compound & space group & system & method & result & experiment \\
\hline
Pr₅CuBi₃ & P6₃/mcm & - & r²SCAN & calculated density 8.56 g cm⁻³; ΔE vs. competing phases 26 meV/atom; electronic density of states at the Fermi level N(E_F) 0.86 per eV per atom & - \\
Heusler GdPd₂Bi & - & - & GGA-PBE & net magnetic moment μ 0.0 μB per atom & - \\
Cs2AgFeF6 & Fm-3m & - & r²SCAN+U & largest atomic magnetic moment 4.08 Bohr magnetons; net magnetization 0.00 T; energy change from FM to the most stable non-FM ordering -5 meV per magnetic atom & - \\
TlAgSe & P4/nmm & temperature: 300, doping: 20 & scattering in proportion to the density of states in r²SCAN with spin-orbit coupling & thermopower at 300 K for electron doping of 10²⁰ cm⁻³ in the DOS scattering model -15 μV K⁻¹; Seebeck coefficient at 300 K and a hole concentration of 10²⁰ cm⁻³ (scattering rate proportional to the DOS) 226 μV K⁻¹ & - \\
NiFeO(PO₄) & C2/c & - & r²SCAN+U & energy change from FM to the most stable non-FM ordering -64 meV per magnetic atom & - \\
Mn₂CuBe₃ & P6₃/mmc & - & r²SCAN & V/N 10 Å³/atom & - \\
LuCu₃BeS₄ & Cc & - & HSE & computed band-gap energy 2.6 eV & - \\
Mg₄Ni₂GeO₈ & I4/mmm & - & HSE & V/N 10 Å³/atom & - \\
CsInI₂ & P4/nmm & - & HSE & V/N 59 Å³/atom & - \\
CuAl₂Cl₈ & C2/m & - & r²SCAN+rVV10 & computed direct band gap 1.20 eV & - \\
RbLiMoO₄ & I4̄ & - & r²SCAN & formation enthalpy -2.3 eV per atom & - \\
Rb2V2OS2 & I4/mmm & - & r²SCAN+rVV10 & computed band-gap energy 0.4 eV & - \\
WMoF₆ & P2/c & - & r²SCAN+U & V/N 14 Å³/atom & - \\
Li₂B₄O₇ & Imm2 & - & r²SCAN & V/N 10 Å³/atom & Li2B4O7 (I41cd): volume 8.85 Å³/atom (diffraction) \\
Rb₂BiO₃ & C2 & - & r²SCAN & computed direct band gap 1.85 eV & - \\
alpha-Li₇VN₄ & - & - & derived from the RPA on formation and cohesion (on PBEsol's orbitals) & RPA formation energy per N atom -2.43 eV & - \\